First-principles data

| formula | symmetry | system | method | remark | result | measured |
|---|---|---|---|---|---|---|
| SiSeBr2 | C2/m | - | rev-vdW-DF2 | - | volume 26.2 Å³/atom | - |
| orthorhombic B₅N₈Sb₃ | Pmm2 | - | rev-vdW-DF2 | - | density 4.175 g/cm³; mean distance to the nearest neighbour 1.570 Å; lattice constant a 5.492 Å; lattice constant b 5.835 Å; lattice constant c 6.596 Å; mean distance from the Sb site to its 3 nearest neighbours 2.279 Å | - |
| hexagonal C₂ScTa | P6₃/mmc | - | DFT (PBEsol) | - | density 9.083 g/cm³; mean distance to the nearest neighbour 2.234 Å; lattice constant a 3.199 Å; lattice constant c 10.31 Å; mean distance from the C site to its 6 nearest neighbours 2.253 Å | - |
| La2TiCo16 | R3m | - | DFT (PBE) | - | net moment 1.08 μB/atom | - |
| monoclinic Au₂F₈Mn | P2₁/c | - | PBE+U | - | energy of formation -1.86 eV/atom | - |
| S₂TaTe₂W | - | 2D form | r2SCAN meta-GGA | doubtful | work function 4.82 eV | - |
| tetragonal As₄Ba₈H₂O | I4/mmm | - | DFT (PBEsol) | - | volume 29.7 Å³/atom | - |
| Fe3PtB4 | Imm2 | - | r2SCAN meta-GGA | - | net moment 0.79 μB/atom | - |
| CoPdCu | P-3m1 | +1.5% biaxial strain in the (0001) plane | PW91 | - | net moment 0.64 μB/atom | - |
| orthorhombic Na₂NiO₂ | Immm | - | r2SCAN meta-GGA | without LO-TO splitting | top optical phonon 615 cm-1 | - |
| cubic Au₂Eu₃Ni₆ | Im3̄m | - | PBE+U | - | volume 17.8 Å³/atom | - |
| monoclinic CSi₃Sn₆ | Cm | - | r2SCAN meta-GGA | - | density of states within about 0.2 eV of the Fermi level 0.142 states/eV per atom | - |
| trigonal C₉Si₃Sn₄ | P3m1 | at 6 GPa | rVV10 | - | lattice constant a 2.948 Å; lattice constant c 26.59 Å; density 5.537 g/cm³; mean distance to the nearest neighbour 1.865 Å; shortest distance from C to its first shell of neighbours 1.540 Å; longest distance from C to its first shell of neighbours 2.196 Å | - |
| monoclinic GeHfO₁₂Si₄ | C2 | - | DFT (PBEsol) | - | mean electron mass 0.60 m_e | - |
| rhombohedral CdPbSSe | R3m | at 2 GPa | revPBE+D3(BJ) | - | volume 23.2 Å³/atom | - |
| cubic titanium orthosilicate (TiSiO₄) | F4̄3m | - | LAK | - | volume 20.7 Å³/atom | - |
| rhombohedral AsGa₂In₂Sb₃ | R3m | - | rev-vdW-DF2 | - | energy of formation -0.12 eV/atom | - |
| monoclinic As₄Nb₂P₃SbTa₂ | Cm | under biaxial strain of -0.5% in the (010) plane | SevenNet-l3i5 (machine-learned potential) | - | energy relative to the unstrained cell 0.662 meV/atom; mean in-plane stress, positive in tension -1.178 GPa | - |
| orthorhombic CrN₄Nb₂W | Amm2 | under biaxial strain of +2% in the (001) plane, other dimensions fixed | DFT (PBEsol) | - | mean distance to the nearest neighbour 2.168 Å; shortest distance from N to its first shell of neighbours 2.155 Å; longest distance from N to its first shell of neighbours 2.233 Å | - |
| trigonal Co₂Ir | P3m1 | +1% [11̄00] uniaxial strain, lateral dimensions fixed | DFT (PBE) | - | mean distance to the nearest neighbour 2.531 Å; shortest distance from Co to its first shell of neighbours 2.464 Å; longest distance from Co to its first shell of neighbours 2.664 Å | - |
| geikielite (magnesium metatitanate) | R3̄ | - | DFT (PBE) | - | volume 10.5 Å³/atom | volume = 10.26 Å³/atom (diffraction) |
| tetragonal Pb₂STe | P4/mmm | at 1 GPa | WC | - | volume 29.8 Å³/atom | - |
| hexagonal CoSb₆Te₂ | P6̄2m | - | r2SCAN+SOC | - | density of states at the Fermi level 0.600 states/eV per atom | - |
| α-lanthanum sesquisulfide | - | under biaxial strain of +1.5% in the (001) plane | DFT (PBE) | - | volume 25.8 Å³/atom | unstrained La2S3 (Pnma): volume = 25.78 Å³/atom (diffraction) |